Simulation summary

MgMnPt$_2$ (space group Pmmm), at 3 GPa by r2SCAN meta-GGA → a-axis lattice constant 3.494 angstrom, length of lattice vector b 4.128 angstrom, lattice parameter c 4.129 angstrom, calculated density 13.09 g/cm^3, mean NN distance 2.704 angstrom, shortest center-to-vertex distance in the Pt coordination polyhedron 2.704 angstrom
InAl5PAs5 (space group Pmm2), at 8 GPa by r2SCAN meta-GGA → a-axis lattice constant 3.919 angstrom, length of lattice vector b 3.928 angstrom, lattice parameter c 16.63 angstrom, calculated density 4.252 g/cm^3, mean NN distance 2.384 angstrom, shortest center-to-vertex distance in the P coordination polyhedron 2.322 angstrom
Sr2AuN (space group R3m) by HSE06 hybrid DFT → a-axis lattice constant 3.870 angstrom, lattice parameter c 22.74 angstrom, calculated density 6.524 g/cm^3, mean NN distance 2.782 angstrom
Ca$_4$Cl$_3$FAt$_4$ (space group I-42m) by HSE06+D3 → a-axis lattice constant 6.239 angstrom, lattice parameter c 19.05 angstrom, calculated density 5.043 g/cm^3, mean NN distance 2.870 angstrom
Ag$_2$HgGeS$_4$ (space group I-42m) by HSE06 hybrid DFT → a-axis lattice constant 5.625 angstrom, lattice parameter c 11.81 angstrom, calculated density 5.487 g/cm^3, mean NN distance 2.359 angstrom, shortest center-to-vertex distance in the Ge coordination polyhedron 2.234 angstrom, distance from Ge to its farthest first-shell neighbor 2.234 angstrom [experiment: Ag2HgGeS4 (orthorhombic): density = 5.629 g/cm³ (X-ray density)]
SiSe$_2$ (space group I-42d), at 1.5 GPa by r2SCAN meta-GGA → a-axis lattice constant 5.714 angstrom, lattice parameter c 9.185 angstrom, calculated density 4.121 g/cm^3, mean NN distance 2.280 angstrom, shortest center-to-vertex distance in the Se coordination polyhedron 2.280 angstrom, distance from Se to its farthest first-shell neighbor 2.280 angstrom [experiment: SiSe2 (phase not stated) at ambient pressure: density = 3.665 g/cm³]
rutile GeO2 (space group P42/mnm), +1.6% uniaxial strain along [001] by r2SCAN meta-GGA → a-axis lattice constant 4.391 angstrom, lattice parameter c 2.924 angstrom, calculated density 6.163 g/cm^3, mean NN distance 1.896 angstrom, shortest center-to-vertex distance in the Ge coordination polyhedron 1.896 angstrom, distance from Ge to its farthest first-shell neighbor 1.898 angstrom [experiment: unstrained GeO2 (rutile, P42/mnm): density = 6.286 g/cm³ (293 K, X-ray); unstrained GeO2 (tetragonal, P42/mnm): a = 4.396, c = 2.863 Å]
NbCo (space group P4/mmm) by r2SCAN meta-GGA → a-axis lattice constant 2.770 angstrom, lattice parameter c 3.606 angstrom, calculated density 9.109 g/cm^3, mean NN distance 2.663 angstrom, average distance from Co to its 12 nearest neighbors 2.698 angstrom
α-V2O5 (space group Pmmn), +1.5% biaxial strain in the (100) plane by r2SCAN meta-GGA → a-axis lattice constant 3.508 angstrom, length of lattice vector b 11.69 angstrom, lattice parameter c 4.442 angstrom, calculated density 3.315 g/cm^3, mean NN distance 1.686 angstrom, shortest center-to-vertex distance in the O coordination polyhedron 1.573 angstrom [experiment: V2O5 (alpha, orthorhombic layered, Pmmn): a = 11.512, b = 4.371, c = 3.564 Å (Pmnm setting, X-ray diffraction, on the paper's own axes); unstrained V2O5 (rhombic, Pmmn): density = 3.357 g/cm³ (291 K)]
Hf$_2$MnRh (space group P4/mmm) by r2SCAN meta-GGA → a-axis lattice constant 3.191 angstrom, lattice parameter c 6.391 angstrom, calculated density 13.13 g/cm^3, mean NN distance 2.744 angstrom, shortest center-to-vertex distance in the Mn coordination polyhedron 2.722 angstrom, distance from Mn to its farthest first-shell neighbor 2.722 angstrom
Sr2OIBr (space group Ima2), -1.5% biaxial strain in the (100) plane by r2SCAN meta-GGA → a-axis lattice constant 6.434 angstrom, length of lattice vector b 12.32 angstrom, lattice parameter c 7.478 angstrom, calculated density 4.461 g/cm^3, mean NN distance 2.705 angstrom, shortest center-to-vertex distance in the Br coordination polyhedron 3.130 angstrom
Hf$_2$PdNi$_3$Al$_2$ (space group P-4m2) by r2SCAN meta-GGA → a-axis lattice constant 4.320 angstrom, lattice parameter c 6.196 angstrom, calculated density 9.958 g/cm^3, mean NN distance 2.637 angstrom
Ba$_2$SrSb$_2$ (space group P-3m1) by DFT (PBEsol) → a-axis lattice constant 5.730 angstrom, lattice parameter c 7.233 angstrom, calculated density 4.892 g/cm^3, mean NN distance 3.433 angstrom
Sc4Au3Al (space group R-3m), at 3 GPa by r2SCAN meta-GGA → a-axis lattice constant 4.730 angstrom, lattice parameter c 23.45 angstrom, calculated density 8.745 g/cm^3, mean NN distance 2.825 angstrom, average distance from the Al site to its 14 nearest neighbors 3.058 angstrom
Ca$_2$PtAuP$_2$ (space group P-6m2), (001) biaxial strain, ε = +4.5% by r2SCAN meta-GGA → a-axis lattice constant 4.083 angstrom, lattice parameter c 8.658 angstrom, calculated density 6.849 g/cm^3, mean NN distance 2.610 angstrom, shortest center-to-vertex distance in the Pt coordination polyhedron 2.366 angstrom, distance from Pt to its farthest first-shell neighbor 2.422 angstrom
Hf$_2$Sn (space group Fmmm) by r2SCAN meta-GGA → a-axis lattice constant 5.180 angstrom, length of lattice vector b 5.179 angstrom, lattice parameter c 9.692 angstrom, calculated density 12.15 g/cm^3, mean NN distance 3.039 angstrom, average distance from Hf to its 14 nearest neighbors 3.254 angstrom
Ge$_2$SiC (space group P3m1) by DFT (PBEsol) → a-axis lattice constant 3.498 angstrom, lattice parameter c 12.04 angstrom, calculated density 4.824 g/cm^3, mean NN distance 2.106 angstrom
SnSi$_6$C (space group Cm) by r2SCAN meta-GGA → a-axis lattice constant 12.30 angstrom, length of lattice vector b 3.711 angstrom, lattice parameter c 6.595 angstrom, calculated density 3.350 g/cm^3, mean NN distance 2.168 angstrom, angle between the a and c axes of the conventional cell 99.66 °
Ba$_3$SrTa$_2$O$_9$ (space group P-3m1) by r2SCAN meta-GGA → a-axis lattice constant 5.962 angstrom, lattice parameter c 7.572 angstrom, calculated density 7.164 g/cm^3, mean NN distance 2.182 angstrom [experiment: a = 5.95, c = 7.47 Å (powder)]
MgGaAlSeSTe$_2$ (space group P1) by r2SCAN meta-GGA → a-axis lattice constant 5.922 angstrom, length of lattice vector b 5.996 angstrom, lattice parameter c 6.849 angstrom, calculated density 4.086 g/cm^3, mean NN distance 2.426 angstrom, distance from Ga to its farthest first-shell neighbor 2.620 angstrom
TaAs (space group I41md) by r2SCAN meta-GGA → a-axis lattice constant 3.444 angstrom, lattice parameter c 11.73 angstrom, calculated density 12.22 g/cm^3, mean NN distance 2.612 angstrom, average distance from Ta to its 6 nearest neighbors 2.618 angstrom [experiment: a = 3.437, c = 11.656 Å (body-centred tetragonal, earlier structural studies)]
HgTl$_2$SnI$_4$ (space group C2/m) by r2SCAN meta-GGA → a-axis lattice constant 14.56 angstrom, length of lattice vector b 4.712 angstrom, lattice parameter c 10.05 angstrom, calculated density 6.437 g/cm^3, mean NN distance 3.283 angstrom, angle between the a and c axes of the conventional cell 112.3 °
Ca$_4$SSe$_3$ (space group Cmmm), (001) biaxial strain, ε = -1.2% by r2SCAN meta-GGA → a-axis lattice constant 8.212 angstrom, length of lattice vector b 11.61 angstrom, lattice parameter c 4.185 angstrom, calculated density 3.573 g/cm^3, mean NN distance 2.892 angstrom, shortest center-to-vertex distance in the Ca coordination polyhedron 2.865 angstrom
Sn$_2$SiGe$_3$ (space group Cm) by r2SCAN meta-GGA → a-axis lattice constant 13.85 angstrom, length of lattice vector b 4.198 angstrom, lattice parameter c 5.952 angstrom, calculated density 5.127 g/cm^3, mean NN distance 2.484 angstrom, angle between the a and c axes of the conventional cell 115.2 °